When a neutral Ca-on-Sn antisite in CaSnN2 (R-3m) (28-atom cell) is calculated with DD-r2SCANH (remark: doubtful: the moment doesn't fit the electron count, so bands are partly filled on this k-mesh), the calculated largest eigenvalue gap in the neighborhood of the Fermi level is 2.501 eV, the calculated electronic gap between occupied and empty levels is 0.000 eV, the net spin magnetization integrated over the cell is 1.75 Bohr magnetons and the maximum local spin moment is 0.189 Bohr magnetons. Experiment gives undoped CaSnN2 (R-3m) a band gap of 2.3 eV (UV-vis diffuse reflectance). When triclinic MnAuO₃ (P1̄) is calculated with r2SCAN meta-GGA (remark: not the ground state), the calculated largest eigenvalue gap in the neighborhood of the Fermi level is 0.476 eV and the calculated electronic gap between occupied and empty levels is 0.476 eV. We ran r2SCAN meta-GGA on B substituting for Ga (site 1 of 4) in InGa4AlP6 (C2) (1 in 12) and found that its calculated largest eigenvalue gap in the neighborhood of the Fermi level is 1.724 eV and its calculated electronic gap between occupied and empty levels is 1.724 eV. When a Ca-on-Na substitution in monoclinic NaC₂O₂ (P2₁/c) (substituted fraction x = 1/8) is calculated with DFT (PBEsol), the calculated largest eigenvalue gap in the neighborhood of the Fermi level is 2.253 eV and the calculated electronic gap between occupied and empty levels is 0.000 eV.